Computed values

## tetragonal RhCu2Ga (P4/mmm, no. 123), uniaxially strained by +3% along [110]
DFT-HSE06 results
calculated energy gap: 0.00 eV

## rhombohedral Bi2RuAlO6 (R-3, no. 148)
DFT-PBEsol results
calculated energy gap: 0.00 eV

## tetragonal Au4SnSb (P4/mmm, no. 123)
rev-vdW-DF2 results
calculated energy gap: 0.00 eV

## monoclinic GeSbTe3 (P2_1/m, no. 11)
r²SCAN+rVV10 results
calculated energy gap: 0.00 eV

## YAP (YAlO3)
HISS results
calculated energy gap: 8.39 eV

## LiZnInSe3 (P1)
DFT-HSE06 results
calculated energy gap: 2.28 eV

## Ca2Cu2SiGe (P-6m2)
PBEsol+U results
calculated energy gap: 0.00 eV

## monoclinic Cs2Ti2O5 (C2/m, no. 12)
DD-r²SCANH results
calculated energy gap: 6.53 eV

## La4Hg3Zn (P4/mmm), at 8 GPa
DFT-HSE06 results
calculated energy gap: 0.00 eV

## TaTi4Al5 (P4/mmm)
mBEEF results
calculated energy gap: 0.00 eV

## Be4SeO7 (F-43m), on the lattice of Be4TeO7
r²SCAN+D3(BJ) results
calculated energy gap: 0.30 eV

## fcc Ir (Fm-3m, no. 225), under biaxial strain of +1.6% in the (111) plane, other dimensions fixed
r²SCAN+D3(BJ) results
calculated energy gap: 0.00 eV
experiment: unstrained Ir (Fm-3m): band gap = 0 eV (a metal, no gap)

## ZrMo2C2 (Immm)
DFT-HSE06 results
calculated energy gap: 0.00 eV

## monoclinic Ta4CO (C2/m, no. 12), constrained to the Ta4CN lattice
DFT-HSE06 results
calculated energy gap: 0.00 eV

## monoclinic LiCuGa2Se2S2 (C2, no. 5), under biaxial strain of +2.4% in the (010) plane, other dimensions fixed
DFT-r2SCAN results
calculated energy gap: 1.47 eV

## rhombohedral Ba2AuAs (R-3m, no. 166)
DD-RSH-CAM results
calculated energy gap: 1.12 eV

## chromatite (CaCrO4)
DFT-HSE06 results
calculated energy gap: 3.56 eV

## trigonal VPt2S3Se3 (P3m1, no. 156)
rVV10 results
calculated energy gap: 0.00 eV

## rhombohedral Mo3Co3Al2 (R32, no. 155)
r²SCAN+rVV10 results
calculated energy gap: 0.00 eV

## tetragonal Ag2HgGeSe4 (I-42m, no. 121)
DFT-HSE06 results
calculated energy gap: 0.54 eV

## orthorhombic Ba3Ti2O7 (Fmm2, no. 42), uniaxially strained by -0.75% along [010]
HLE17 results
calculated energy gap: 2.47 eV

## monoclinic Au5Sn (C2, no. 5)
r²SCAN+SOC results
calculated energy gap: 0.00 eV
experiment: Au5Sn (R32): band gap = 0 eV (a metal, no gap)

## BiAlO3 (Cm)
HSEsol results
calculated energy gap: 3.19 eV

## orthorhombic AlB2N3 (Cmc2_1, no. 36)
DFT-HSE06 results
calculated energy gap: 5.77 eV